DFT results

CsAgS (space group P4/nmm, #129); DFT-r2SCAN; ΔEf -0.74 eV/atom
CaC2 (space group P-1); DFT-r2SCAN; magnetization M 0.00 μB per atom
CuZn2FeTe4 (space group I-42m); r²SCAN+rVV10; maximum atomic magnetic moment μ_max 3.52 μB; saturation magnetic polarisation Js 0.00 T; energy gain of the FM state over the most stable alternative spin configuration -120 meV per magnetic atom
ZrMoGa₃ (space group C2, #5); DFT-PBEsol; cell volume per atom 16.0 A^3/atom
MgGe(BO₃)₂ (space group R3̄, #148); DFT-HSE06; calculated Eg^dir 6.75 eV
Mn₃Si (space group Pm3̄n, #223), (111) slab; DFT-r2SCAN; E_surf 1.51 J m⁻²
CoRuF6 (space group P-1); r²SCAN+U+rVV10; cell volume per atom 12.0 A^3/atom
ClF₃ (space group P2₁/c, #14); DFT-r2SCAN; cell volume per atom 15.2 A^3/atom; vs observed: volume 16.09 Å³/atom (diffraction)
BaMn₂Sb₂ (space group I4/mmm, #139); r²SCAN+rVV10; maximum atomic magnetic moment μ_max 4.13 μB; saturation magnetic polarisation Js 0.00 T; energy gain of the FM state over the most stable alternative spin configuration -308 meV per magnetic atom; vs observed: ordered moment 3.83 μB (tetragonal ThCr2Si2-type, single crystal, for Mn, 6 K, single-crystal neutron diffraction)
Cu2AuGe (space group Pmma); DFT-r2SCAN; cell volume per atom 15.9 A^3/atom
Cu₇Ni₂H₆Si₁₂CO₃₈ (space group P1̄, #2); r²SCAN+U+rVV10 (remark: the magnetic order is undecided); magnetization M 0.14 μB per atom
Pd₆VSe₂S₆ (space group R3, #146); DFT-r2SCAN (remark: the magnetic order is undecided); maximum atomic magnetic moment μ_max 1.14 μB; saturation magnetic polarisation Js 0.04 T; energy gain of the FM state over the most stable alternative spin configuration 0.0 meV per magnetic atom
LaCuO₂ (space group P4/mmm, #123), along: 0 0 1; DFT-r2SCAN; c-axis ideal tensile strength σ_ideal 38.5 GPa; tensile strain at maximum stress 40 %
MnAs (space group P2₁3, #198), spin polarisation off; DFT-r2SCAN; calculated Eg^dir 0.55 eV
NbO(PO₄) (space group C2/m, #12); DFT-r2SCAN; volumetric mass density 3.63 g/cc; formation energy with respect to competing phases 40 meV/atom; cohesion energy 6.09 eV/atom
CuAl (space group P213); DFT-r2SCAN; ΔEf -0.17 eV/atom; vs observed: CuAl (C2/m): formation enthalpy -9.8 kcal/mol (298 K)